Simulation summary

| compound | space group | system | functional | result | expt. |
|---|---|---|---|---|---|
| Ga4AlN5 | R3m | - | optB86b-vdW | average electron effective mass 0.19 m₀ | - |
| InAl₃As₂Sb₂ | R3m | ε_biax = -1.5% in the (0001) plane | hybrid DFT (HSE06) | theoretical minimum vertical band gap 1.151 eV; energy difference ΔE with respect to the unstrained lattice 5.213 meV atom⁻¹; ⟨σ∥⟩ (tension positive) -2.068 GPa | - |
| Mg₃BeP₂N₆ | P1 | - | DFT (r2SCAN) | mass per unit volume 3.158 g/cc; average nearest-neighbor distance 1.737 Å; unit-cell edge length a 4.707 Å; cell parameter along the b axis 5.398 Å; cell length c 5.429 Å; average bond length from Mg to its 4 closest atoms 2.080 Å | - |
| ZrO₂ | C2/m | lattice fixed to that of SnO₂ | HSEsol | theoretical minimum vertical band gap 6.021 eV | unstrained ZrO2 (monoclinic, P21/c): smallest direct gap = 5.3 eV (electron energy loss spectroscopy) |
| TiWN₂ | Pmmn | - | DFT-PBEsol | electron-phonon interaction constant lambda 0.145; average distance an electron travels between collisions at 300 K 15.56 nm | - |
| CsCl-type PdIn | - | +2.25% uniaxial deformation along [111] | hybrid DFT (HSE06) | lowest optical-branch frequency at the BZ center (negative for an imaginary mode) 119.4 cm-1 | - |
| Mo₄Cu | I4/m | - | PET-OMat-S (machine-learned potential) | formation enthalpy 0.2 eV atom⁻¹ | - |
| MoPd₆Zn | P4/mmm | - | r2SCAN+rVV10 | volume per atom 15 Å³/atom | - |